DFT results

formula; space group; system; functional; remark; result; experiment
ordered MnS0.5Te0.5; P21/m, #11; uniaxial [001] strain of -1.6%; PBE; -; total magnetic moment per atom 0.00 μB/atom; -
In2Al2AsSb3; Pmm2, #25; -; PBEsol; -; ΔE_f -0.12 eV/atom; -
Sc2InGaO6; P-3m1; -; PBEsol; -; "C13 85.66 GPa; C33 264.6 GPa; C44 63.40 GPa"; -
lutetium indium gallium oxide LuInGa2O6; P-3m1, #164; -; PET-OMat-S (machine-learned potential); -; lowest zone-centre optic mode frequency (negative when imaginary) 76.27 cm^-1; -
NbHf3O8; P2/m; +2% uniaxial strain along [010]; PBE; -; "strain-induced change in total energy 4.953 meV/atom; uniaxial tensile stress (negative in compression) 6.387 GPa"; -
Ta4Nb4As3P5; Pm, #6; uniaxial [100] strain of +0.8%; PET-MAD-S 1.6 (machine-learned potential); -; cell volume per atom 16.5 A^3/atom; -
In2CO; P-6m2; -; SevenNet-l3i5 (machine-learned potential); -; cell volume per atom 15.8 A^3/atom; -
molybdenum oxide MoO3; -; 2D sheet; PBE+U; -; E_vac − E_VBM 8.47 eV; -
AlB5N4P2; Cm, #8; at 4 GPa; rev-vdW-DF2; -; cell volume per atom 11.2 A^3/atom; -
Cd4ZnSeS4; Cm, #8; under uniaxial strain of +2.4% in the [010] direction, other dimensions fixed; Stillinger-Weber (force field); -; "strain-induced change in total energy 5.076 meV/atom; uniaxial tensile stress (negative in compression) 2.751 GPa"; -
hafnium niobium oxide HfNb3O8; P-42m, #111; -; SevenNet-l3i5 (machine-learned potential); without LO-TO splitting; highest phonon wavenumber at q = 0 (without LO–TO splitting) 628 cm^-1; -
SiFe2Al; Fm-3m; -; PET-OMat-S (machine-learned potential); -; incompressibility 206 GPa; -
copper cadmium zinc oxide CuCd3Zn4O8; Cm, #8; -; RPBE; -; total magnetic moment per atom 0.06 μB/atom; -
HfNbCN; P3m1, #156; -; PBE; -; "mass density 10.73 g/cm³; avg. NN distance r_NN 2.239 Å; lattice parameter a 3.127 Å; unit cell dimension c 5.435 Å; mean bond length between the Nb site and its 6 nearest neighbours 2.239 Å"; -
B20 CoGe; -; -; SevenNet-l3i5 (machine-learned potential); -; cell volume per atom 12.5 A^3/atom; -
lead zirconium oxide PbZrO3; P4mm, #99; -1.5% (001) biaxial strain; PET-MAD-S 1.6 (machine-learned potential); -; "strain-induced change in total energy 4.683 meV/atom; direction-averaged in-plane stress σ_ip (positive for tension) -3.440 GPa"; -
zirconium selenide ZrSe3; P21/m, #11; uniaxial [010] strain of +1%; PBE+D3(BJ); -; cell volume per atom 23.1 A^3/atom; unstrained ZrSe3 (P21/m): volume = 23.74 Å³/atom (diffraction)
strontium aluminum tin oxide SrAl2SnO6; I-42m, #121; -; r2SCAN; -; ΔE_f -2.73 eV/atom; -
α-BeCl2; Ibam, #72; uniaxial [001] strain of +1.5%; PET-OMAD-S+D3(BJ) (machine-learned potential); -; cell volume per atom 20.9 A^3/atom; unstrained BeCl2 (Ibam): volume = 22.58 Å³/atom (diffraction)
cubic perovskite BaZrO3; -; +1.5% (001) biaxial strain; AM05; -; theoretical energy gap 2.93 eV; unstrained BaZrO3 (Pm-3m): band gap = 5.1 eV (powder, UV-vis diffuse reflectance)
PdAu2In3 intermetallic; R3m, #160; at 4 GPa; r2SCAN; -; cell volume per atom 21.3 A^3/atom; -
DyCr4Fe2Ga6 intermetallic; Immm, #71; -; PBE; -; cell volume per atom 14.7 A^3/atom; -
Ru2SbS; Pmm2, #25; -; LDA; -; cell volume per atom 15.9 A^3/atom; -
TiNbAl6 intermetallic; C2/m, #12; -; PET-OMat-S (machine-learned potential); without LO-TO splitting; highest phonon wavenumber at q = 0 (without LO–TO splitting) 342 cm^-1; -